DFT results

Na4AuCuP2 [C2/m, No. 12] (+1.5% (100) biaxial strain) was studied in SevenNet-0 (machine-learned potential), where its V/N equals 21.3 Å³ per atom. Within PET-OMat-S (machine-learned potential), MnNi2Cu [Cmmm] (+1% uniaxial strain along [100]) (remark: doubtful: it relaxed to a cell whose proportions differ from the given one's by over 8%) is found to have a V/N of 11.7 Å³ per atom. TaGeC2 [P63mc] was studied in LDA, where its V/N equals 12.8 Å³ per atom. In experiments on unstrained SnO2 (P42/mnm), the volume is 11.92 Å³/atom (diffraction). Within r2SCAN, columbite-type SnO2 (-1.5% axial strain in the [100] direction) is found to have a V/N of 11.8 Å³ per atom. In the lab, unstrained Zr (P63/mmc) shows a volume of 23.28 Å³/atom (diffraction). alpha-Zr [P63/mmc] (+2% biaxial strain in the (10-10) plane) was studied in PBEsol, where its V/N equals 22.9 Å³ per atom. Within PBE, Mg2ZnO3 [Immm, No. 71] (-1% (010) biaxial strain) is found to have a V/N of 9.7 Å³ per atom. Sc4AlN5 [R-3m, No. 166] (-1.2% (0001) biaxial strain) was studied in PET-MAD-S 1.6 (machine-learned potential), where its V/N equals 10.4 Å³ per atom. Within PBE, Cd2Bi [Fd-3m, No. 227] is found to have a V/N of 26.1 Å³ per atom. Within r2SCAN, CdZnO2 [P3m1, No. 156] (+3% (0001) biaxial strain) is found to have a V/N of 14.4 Å³ per atom. Si3C [R3m] was studied in GFN1-xTB (tight binding) (remark: doubtful: it relaxed to a cell whose proportions differ from the given one's by over 8%), where its V/N equals 16.3 Å³ per atom. HfTiZr2O8 [P-42m, No. 111] (-3% axial strain in the [001] direction) was studied in PBEsol, where its V/N equals 10.5 Å³ per atom. Within r²SCAN+SOC, SrCaW2O8 [I-4, No. 82] (at 15 GPa) is found to have a V/N of 12.0 Å³ per atom.